[DFT (PBEsol)] zinc dichloride (Pna21, No. 33), uniaxial [010] strain of -1.6%: unit-cell parameter a = 6.412 angstrom, b-axis lattice constant = 7.688 angstrom, unit-cell parameter c = 6.112 angstrom, ρ_calc = 3.004 g cm⁻³, average nearest-neighbor distance ⟨d_NN⟩ = 2.264 angstrom, shortest Zn–neighbor distance in the first coordination shell = 2.263 angstrom [lab value: ZnCl2 (Pna21): a = 6.443, b = 7.693, c = 6.125 Å (X-ray diffraction, on the paper's own axes); unstrained ZnCl2 (δ, Pna21): density 2.98 g/cm³ (calculated from lattice parameters)]
[rSCAN] CsCl-type PdAl, external pressure of 10 GPa: calculated E_gap = 0.0 eV
[PET-OMAD-S (machine-learned potential)] Mn5Si3-type pentaniobium trisilicide: volume = 16 A^3/atom [lab value: Nb5Si3 (I4/mcm): volume 16.03 Å³/atom (diffraction)]
[DFT (PBE)] ordered MgSn0.5Si0.5N2 (Ama2, No. 40): calculated E_gap = 0.9 eV
[DFT (PBE)] ordered Hf0.5Zr0.25Ti0.25O2 (I-42m, No. 121): calculated E_gap = 3.3 eV
[DFT (PBEsol)] Al (Fm-3m): volume = 16 A^3/atom [lab value: volume 16.41 Å³/atom (diffraction)]
[DFT-LDA] potassium aluminum molybdate (P-3m1, No. 164), under biaxial strain of +2.4% in the (0001) plane, other dimensions fixed (remark: doubtful): average electron effective mass = 3.18 mₑ
[DFT (PBEsol)] MnFe2Ni9 (P-3m1), +3% biaxial strain in the (0001) plane, other dimensions held: N(E) within ~0.4 eV of E_F = 0.859 states/eV per atom, electron spin polarization in an energy window around E_F = -41.39 %, highest spin moment of any atom = 3.314 Bohr magnetons, strain energy E_s = 28.48 meV/atom, ⟨σ_∥⟩ (tension positive) = 13.08 GPa
[PET-OMAD-S (machine-learned potential)] HfZrO4 (P-4m2), -1.5% uniaxial strain along [001], other dimensions held (remark: without LO-TO splitting): highest phonon wavenumber at q = 0 (without LO–TO splitting) = 656 cm^-1
[r2SCAN meta-GGA] monoclinic sodium nickelate: highest spin moment of any atom = 0.848 Bohr magnetons [lab value: ordered moment 1 μB (monoclinic Jahn-Teller distorted layered structure, powder, for Ni, neutron diffraction)]
[SevenNet-l3i5 (machine-learned potential)] copper manganese nitride (Cu2MnN2) (P-3m1, No. 164) (remark: doubtful: it relaxed to a cell whose proportions differ from the given one's by over 8%): elastic constant C44 = 6.45 GPa, Voigt-Reuss-Hill Poisson ratio ν_VRH = 0.457
[DFT (PBEsol)] ε-FeSi-type nickel monosilicide, uniaxial [001] strain of +1.2%: ρ_calc = 6.444 g cm⁻³, average nearest-neighbor distance ⟨d_NN⟩ = 2.344 angstrom, shortest Ni–neighbor distance in the first coordination shell = 2.344 angstrom, maximum distance from Ni to its first-shell neighbors = 2.435 angstrom, mean transverse strain ε_trans = -0.489 % [lab value: unstrained NiSi (orthorhombic, Pnma): density 5.92 g/cm³ (theoretical density)]
[rev-vdW-DF2] AlP (P63/mmc), at 2 GPa: calculated E_gap = 0.0 eV [lab value: AlP (F-43m) at ambient pressure: band gap 2.45 eV (300 K, indirect)]
[r2SCAN meta-GGA] cubic cesium lead tribromide (Pm-3m, No. 221): average electron effective mass = 0.23 mₑ
[PBE+U] Ag6Ti2CrF18 (P-3m1): volume = 16 A^3/atom
[PBE+D2] ordered Ge2.5Si0.5N4 (F-43m, No. 216): hole conductivity effective mass (directional harmonic mean) = 0.707 mₑ
[r2SCAN+rVV10] scandium tantalum chloride (ScTaCl8) (P2, No. 3): calculated direct band gap = 2.398 eV
[PET-OMAD-S (machine-learned potential)] ordered Hf0.5Zr0.5N (P3m1, No. 156): shear sound speed (polycrystalline) = 3.724 km/s, Debye temperature derived from elastic moduli = 544.1 K
[r2SCAN+rVV10] ordered Hf0.5Ti0.5VSi2 (Pm, No. 6), under +1.5% shear between [100] and [010]: N(E) within ~0.2 eV of E_F = 0.566 states/eV per atom
[PBE+D3(BJ)] ordered CdTe0.25S0.75 (P-43m, No. 215): average electron effective mass = 0.10 mₑ
[DFT (PBE)] Au5Ga (R32): N(E) within ~0.2 eV of E_F = 0.326 states/eV per atom
[DFT (PBE)] Sn2BiTaO6 (Pmm2): hole conductivity effective mass (directional harmonic mean) = 1.368 mₑ
[MACE-MPA-0 (machine-learned potential)] ruthenium manganese cobalt silicide (RuMnCoSi) (F-43m, No. 216): B_0 = 211 GPa
[DFT-LDA] K2NiF4-type C2S, +2% biaxial strain parallel to (110) (remark: doubtful): hole conductivity effective mass (directional harmonic mean) = 1.078 mₑ
[DFT (PBEsol)] ordered Si0.5Sn0.5 (Imm2, No. 44), uniaxial [100] strain of -2%: volume = 27 A^3/atom
[r2SCAN meta-GGA] RhNiAl2 intermetallic (C2/m, No. 12): volume = 13 A^3/atom
[PBE+D3(BJ)] HfSeTe (P-3m1, No. 164), in the unit cell of MoSeTe: N(E) within ~0.2 eV of E_F = 0.762 states/eV per atom
[DFT (PBEsol)] titanium aluminide (Pm-3m, No. 221), in the unit cell of ScAl: N(E) within ~0.2 eV of E_F = 1.470 states/eV per atom, mean Fermi velocity ⟨v_F⟩ = 2.413 10⁵ m/s
[DFT (PBEsol)] Ga2AsCl (Pmn21, No. 31), -1% biaxial strain parallel to (001): volume = 26 A^3/atom
[DFT (PBE)] CuPt-ordered GaP0.5As0.5, uniaxial strain ∥ [11-20]: +1.5%, transverse dimensions constant: frequency of the lowest Γ-point optical mode (negative values denote imaginary frequencies) = 69.31 cm^-1
[DFT-LDA] PbFe2SnO6 (P4/mmm): N(E) within ~0.2 eV of E_F = 0.388 states/eV per atom, electron spin polarization in an energy window around E_F = 3.60 %, highest spin moment of any atom = 2.848 Bohr magnetons
[DFT-LDA] 4H-copper (P63/mmc, No. 194), uniaxial [11-20] strain of +1%: mean transverse strain ε_trans = -0.360 %